Task: estimate the HSE06 result for Cr5CuSe8 (F-43m).
Answer: net magnetization 1.07 μB/atom

Q: What does HSE12 give for ZnPt5Fe2 (I4/mmm) (spins alternating (100) planes)?
A: The mean density of states in a window of roughly ±0.4 eV centred on E_F is 0.293 states/eV per atom and the maximum atom-resolved spin moment is 3.800 Bohr magnetons.

Task: estimate the vdW-DF2 result for AlIn5P5Sb (P3m1) (+2% uniaxial strain along [1-100], other dimensions held).
Answer: calculated band gap E_g 0.00 eV

In the lab, unstrained MnO (Fm-3m) shows a density of 5.4 g/cm³ (298 K). In the lab, unstrained MnO (NaCl type, rhombohedrally distorted, R-3m) shows a = 4.45 Å.
Task: estimate the PBEsol result for MnO (R-3m) (-3.6% biaxial strain in the (0001) plane).
Answer: a 3.033 Å, unit-cell parameter c 7.601 Å, mass density 5.834 g/cc, nearest-neighbor distance averaged over all atoms 2.162 Å, d_min(O–first shell) 2.162 Å and largest O–ligand distance in the first coordination shell 2.162 Å

Task: estimate the OFR2 result for TcPb2O4 (I4/mmm).
Answer: spectral reflectance at 589 nm 27.43 %, n at 589 nm 2.792, extinction coefficient κ (λ = 589 nm) 1.005, n at 193 nm 1.878 and extinction coefficient κ (λ = 193 nm) 1.850

Q: What does HSE06 give for Sn2CdPbTeSe3 (C2) (remark: doubtful: it includes the strain energy of another functional's geometry)?
A: The enthalpy of formation is -0.45 eV atom⁻¹.

Task: estimate the rev-vdW-DF2 result for AuS2Br (C222_1) (remark: without LO-TO splitting).
Answer: ω_max(Γ) 603 1/cm

Q: What does WC give for GaCrBr2F (P4/mmm) (spins ferromagnetic)?
A: The net magnetization is 0.80 μB/atom.

Task: estimate the PET-OMAD-S (machine-learned potential) result for WMoTl2PbO8 (R3m) (remark: without LO-TO splitting).
Answer: ω_max(Γ) 927 1/cm

Q: What does PET-MAD-S 1.6 (machine-learned potential) give for RbCaLuF6 (P-6)?
A: The Voigt–Reuss–Hill shear modulus is 37.37 GPa, the E_VRH is 96.95 GPa, the Voigt-Reuss-Hill Poisson ratio ν_VRH is 0.297, the polycrystalline P-wave velocity is 4.777 km s⁻¹, the transverse elastic wave velocity in the polycrystal is 2.567 km s⁻¹ and the Debye characteristic temperature from elastic data is 358.5 K.

Measurements on GaCl3 (C2/m) find a volume of 29.31 Å³/atom (diffraction).
Task: estimate the r2SCAN+D3(BJ) result for GaCl3 (P-1).
Answer: cell volume per atom 28.5 Å3/atom

Task: estimate the PBEsol result for Bi4Ba3O9 (R32).
Answer: cell volume per atom 19.1 Å3/atom

Task: estimate the HSE06 result for Mn2NiO8 (P-3) (spins up-up-down).
Answer: maximum atom-resolved spin moment 1.561 Bohr magnetons

In experiments on TaS2 (P63/mmc), the formation enthalpy is -354 kJ/mol (powder, Kubaschewski's thermochemical tables).
Task: estimate the r2SCAN+D3(BJ) result for TaS2 (P-6m2).
Answer: enthalpy of formation -1.26 eV atom⁻¹

Task: estimate the mBJ result for MoSr3O6 (C2/m).
Answer: 50th-percentile optical transition energy 8.521 eV

Q: What does HSE06 give for AgHg2AlSe4 (I-42m)?
A: The calculated band gap E_g is 0.97 eV.